Simulation summary

KCsCl2 in R-3m, No. 166, at 2 GPa by LDA -> mean atomic volume 30.3 Å^3/atom
PdCoFe2 in P4/mmm, No. 123 by PET-OMat-S (machine-learned potential) -> mean atomic volume 12.7 Å^3/atom
ZnGe2SnO5 in P3m1, No. 156 by optB88-vdW -> mean atomic volume 14.9 Å^3/atom
polar orthorhombic HfO2 in Pca21, No. 29 by PBEsol -> mean atomic volume 10.9 Å^3/atom; vs experimental value: HfO2 (P21/c): volume = 11.53 Å³/atom (diffraction)
Ga2Cd3SnO8 in Cm by SevenNet-0 (machine-learned potential) -> mean atomic volume 13.3 Å^3/atom
Mo4S7Se in P3m1, No. 156, at 2 GPa by MACE-MPA-0+D3(BJ) (machine-learned potential) -> mean atomic volume 17.6 Å^3/atom
InTi in P4/mmm, No. 123 by PW91 -> mean atomic volume 19.2 Å^3/atom
TiGe3 in Pm-3n, No. 223 by PBE -> mean atomic volume 17.4 Å^3/atom